{"formula": "Ta2V2C3N", "sg": "Fmm2", "xc": "PBE", "density ρ [g/cm³]": 10.29, "⟨dNN⟩ [Å]": 2.161, "unit cell dimension a [Å]": 5.572, "length of lattice vector b [Å]": 5.899, "unit-cell edge length c [Å]": 10.09, "average distance d_avg from N to the 6 nearest atoms [Å]": 2.191}
{"formula": "orthorhombic Ga2AsCl", "sg": "Pmn21", "xc": "r²SCAN+D3(BJ)", "remark": "doubtful: so small a gap may close between the k-points", "calculated energy gap [eV]": 0.09}
{"formula": "rhombohedral GeScSbSe4", "sg": "R3m", "case": "2D sheet, 2-layer", "xc": "PBE+D3(BJ)", "⟨dNN⟩ [Å]": 2.673, "vertical distance between the top and bottom atoms [Å]": 22.69, "average spacing between adjacent layers [Å]": 12.79}
{"formula": "cubic boron nitride (BN)", "sg": "F-43m", "case": "(110) surface plane, 3.8 Å slab", "xc": "PBEsol", "remark": "doubtful: it includes the strain energy of another functional's geometry", "surface energy [J m-2]": 3.39}
{"formula": "Sn4GeSeTe4", "sg": "R3m", "xc": "PBEsol", "mean atomic volume [Å^3/atom]": 29.0}
{"formula": "hexagonal zirconium nitride (ZrN)", "sg": "P63/mmc", "case": "(10-10) surface plane, 11.0 Å slab", "measured": "ZrN (Fm-3m): work function = 3.9 eV", "xc": "WC", "vacuum work function [eV]": 3.40}
{"formula": "fcc technetium", "case": "(001) surface plane, 15.5 Å slab", "xc": "PBE", "density of states within about 0.2 eV of the Fermi energy [states/eV per atom]": 1.163}
{"formula": "hexagonal Sr6GaN5", "sg": "P63/mcm", "xc": "r²SCAN", "calculated maximum gap around the Fermi energy [eV]": 0.707, "calculated gap between the highest occupied and lowest unoccupied levels [eV]": 0.523}
{"formula": "tetragonal CoIr", "sg": "P4/mmm", "xc": "PBEsol", "density ρ [g/cm³]": 17.16, "⟨dNN⟩ [Å]": 2.563, "average distance d_avg from Ir to the 12 nearest atoms [Å]": 2.582, "average distance d_avg from Co to the 12 nearest atoms [Å]": 2.582}
{"formula": "rhombohedral CdInAlO4", "sg": "R3m", "case": "(11-20) surface plane, 6.7 Å slab", "xc": "HSE06", "IP [eV]": 7.05}
{"formula": "HfTiSi4", "sg": "F222", "case": "(110) surface, 8.5 Å film", "xc": "PBE", "surface energy [J m-2]": 2.09}
{"formula": "delafossite copper indium oxide", "sg": "R-3m", "case": "(11-20) surface plane, 10.1 Å slab", "xc": "HSE06", "calculated direct band gap [eV]": 1.377}
{"formula": "Ruddlesden–Popper Sr2FeO3F", "case": "N_O (next to 1 Fe), 8.33% N doping", "xc": "PBE", "unit cell dimension a [Å]": 3.871, "unit-cell edge length c [Å]": 13.33, "mean nearest-neighbor distance dNN of the dopant site [Å]": 1.737, "atomic volume change ΔΩ/Ω0 [%]": -0.362}
{"formula": "orthorhombic indium monosulfide", "case": "(001) surface plane, 7.9 Å slab", "xc": "LDA", "remark": "doubtful: it includes the strain energy of another functional's geometry", "surface energy [J m-2]": 0.53}
{"formula": "ilmenite-type sodium niobate", "sg": "R-3", "case": "(10-11) surface plane, 4.5 Å slab", "measured": "NaNbO3 (Pbcm): optical gap = 3.5 eV (at an unstated temperature, by electron energy-loss spectroscopy, on a polycrystal)", "xc": "HSE06+D3(BJ)", "calculated energy gap [eV]": 5.44}
{"formula": "rhombohedral Sc4Zr2TiO12", "sg": "R-3", "xc": "SevenNet-0+D3(BJ) (machine-learned potential)", "compression modulus [GPa]": 177}
{"formula": "trigonal ScAlN2", "sg": "P3m1", "case": "(11-20) surface plane, 5.0 Å slab", "xc": "HSE06", "calculated energy gap [eV]": 2.76}
{"formula": "trigonal Sn3SSe2", "sg": "P-3m1", "case": "(10-10) surface plane, 14.4 Å slab", "xc": "PBEsol", "IP [eV]": 4.47}
{"formula": "monoclinic Mo3SSe3Te2", "sg": "Cm", "case": "2D sheet, 2-layer", "xc": "PBE+D3(BJ)", "calculated direct band gap [eV]": 1.267}
{"formula": "orthorhombic TaNbAsP", "sg": "Imm2", "case": "(010) surface plane, 6.9 Å slab", "xc": "optB88-vdW", "density of states within about 0.2 eV of the Fermi energy [states/eV per atom]": 0.520}
{"formula": "rhombohedral magnesium oxide (MgO)", "sg": "R-3m", "case": "N_O, (111)-oriented, in-plane biaxial strain of -2.4%, 1 of 16 sites doped", "xc": "PBE", "total spin magnetic moment of the cell [μB]": 1, "max. atomic spin moment ms [μB]": 0.445}
{"formula": "HfSn2Te5Se", "case": "2D sheet", "xc": "r²SCAN", "remark": "doubtful", "vacuum work function [eV]": 5.51}
{"formula": "rhombohedral Na2SbNbO6", "sg": "R-3", "xc": "PBE0", "calculated energy gap [eV]": 4.73}
{"formula": "MgTiO3", "sg": "R32", "xc": "PBEsol", "maximum phonon frequency at Γ (simulation cell) [cm⁻¹]": 691.0}